Computed values

[DFT (PBEsol)] TiNiAl6 [C2], -2.4% uniaxial strain along [100], other dimensions held: electronic DOS in a window of about ±0.4 eV centered on the Fermi energy = 0.401 states/eV per atom, total energy per atom referenced to zero strain = 5.435 meV/atom, longitudinal stress in uniaxial tension (+) or compression (−) = -5.163 GPa
[TM] W3VS7Te [P3m1], no spin: electronic DOS in a window of about ±0.4 eV centered on the Fermi energy = 0.255 states/eV per atom
[MS0] NbB (niobium monoboride) [Pnma]: electronic DOS in a window of about ±0.4 eV centered on the Fermi energy = 0.220 states/eV per atom
[r2SCAN+SOC] Mg2Sc2Pd3Pt9 [I4/mmm]: electronic DOS in a window of about ±0.4 eV centered on the Fermi energy = 0.767 states/eV per atom
[DFT (PBEsol)] ZrNbPd12Sb2 [I4/mmm]: electronic DOS in a window of about ±0.4 eV centered on the Fermi energy = 0.494 states/eV per atom
[BEEF-vdW] SrTiNiAs2 [C2]: electronic DOS in a window of about ±0.4 eV centered on the Fermi energy = 0.662 states/eV per atom, degree of spin polarisation around E_F = 1.23 %, largest on-site spin moment = 0.195 μ_B
[vdW-DF-C09] Ti5S4Se6 [C2/m], C2/m order with 23% unlike pairs: electronic DOS in a window of about ±0.4 eV centered on the Fermi energy = 0.331 states/eV per atom
[r2SCAN meta-GGA] Ca3V2O7 [I4/mmm]: electronic DOS in a window of about ±0.4 eV centered on the Fermi energy = 0.327 states/eV per atom, degree of spin polarisation around E_F = 86.54 %, largest on-site spin moment = 0.976 μ_B
[r2SCAN+D3(BJ)] C14H4Te12 [P-1], at 4.5 GPa: electronic DOS in a window of about ±0.4 eV centered on the Fermi energy = 0.102 states/eV per atom
[HSE06 hybrid DFT] Li2MgNi3H9 [P-3m1], -3% isotropic strain within the (0001) plane: electronic DOS in a window of about ±0.4 eV centered on the Fermi energy = 0.103 states/eV per atom
[DFT (PBEsol)] AuZnAs [P4/nmm] (remark: doubtful): electronic DOS in a window of about ±0.4 eV centered on the Fermi energy = 0.400 states/eV per atom, total energy with respect to the F-43m-ordered phase = 37.86 meV/atom
[vdW-DF2] Na3K3Zn2NiO6 [P31m] (remark: doubtful: the average over energy may be far from the value at the Fermi level itself, and can even change the other way): electronic DOS in a window of about ±0.4 eV centered on the Fermi energy = 0.323 states/eV per atom
[DFT-LDA] Pb3MgHg2Te6 [Cmmm]: electronic DOS in a window of about ±0.4 eV centered on the Fermi energy = 0.315 states/eV per atom
[r2SCAN+D3(BJ)] VPt2S2Se4 [P-3m1], ferromagnetic: electronic DOS in a window of about ±0.4 eV centered on the Fermi energy = 0.427 states/eV per atom, degree of spin polarisation around E_F = 63.10 %, largest on-site spin moment = 1.618 μ_B
[HSE06 hybrid DFT] PbNb6Se16 [Amm2]: electronic DOS in a window of about ±0.4 eV centered on the Fermi energy = 0.285 states/eV per atom
[r2SCAN meta-GGA] CoPt2Ni9 [P-3m1], -0.5% isotropic strain within the (0001) plane: electronic DOS in a window of about ±0.4 eV centered on the Fermi energy = 0.907 states/eV per atom, degree of spin polarisation around E_F = -66.41 %, largest on-site spin moment = 2.002 μ_B, total energy per atom referenced to zero strain = 0.854 meV/atom, mean in-plane stress (negative in compression) = -2.321 GPa
[vdW-DF2] Pb5Se6 [R-3m]: electronic DOS in a window of about ±0.4 eV centered on the Fermi energy = 0.708 states/eV per atom
[TM] VPtSe2Te2 [Cm], parallel spin alignment: electronic DOS in a window of about ±0.4 eV centered on the Fermi energy = 0.428 states/eV per atom, degree of spin polarisation around E_F = 35.88 %, largest on-site spin moment = 1.174 μ_B
[HSE12] Fe14AlSn [Cmmm]: electronic DOS in a window of about ±0.4 eV centered on the Fermi energy = 0.256 states/eV per atom, degree of spin polarisation around E_F = -25.42 %, largest on-site spin moment = 3.131 μ_B
[r2SCAN meta-GGA] Y3Ni4As4 [Immm]: electronic DOS in a window of about ±0.4 eV centered on the Fermi energy = 0.499 states/eV per atom
[r2SCAN meta-GGA] ScHfCoZn [P4mm], ferromagnetic: electronic DOS in a window of about ±0.4 eV centered on the Fermi energy = 0.533 states/eV per atom, degree of spin polarisation around E_F = 17.41 %
[AM05] CoAg3Au3In5 [P3m1]: electronic DOS in a window of about ±0.4 eV centered on the Fermi energy = 0.648 states/eV per atom, degree of spin polarisation around E_F = -39.81 %, largest on-site spin moment = 1.716 μ_B
[SOGGA] tetragonal spinel ZnV2O4, +2% isotropic strain within the (001) plane: electronic DOS in a window of about ±0.4 eV centered on the Fermi energy = 0.669 states/eV per atom, largest on-site spin moment = 1.526 μ_B [expt.: unstrained ZnV2O4 (I41/amd): ordered moment = 0.65 μB (for V, 1.8 K, neutron powder diffraction)]
[DFT (PBEsol)] Cu3AsS4 [Fmm2] (remark: doubtful: it relaxed to a cell whose proportions differ from the given one's by over 8%): electronic DOS in a window of about ±0.4 eV centered on the Fermi energy = 0.258 states/eV per atom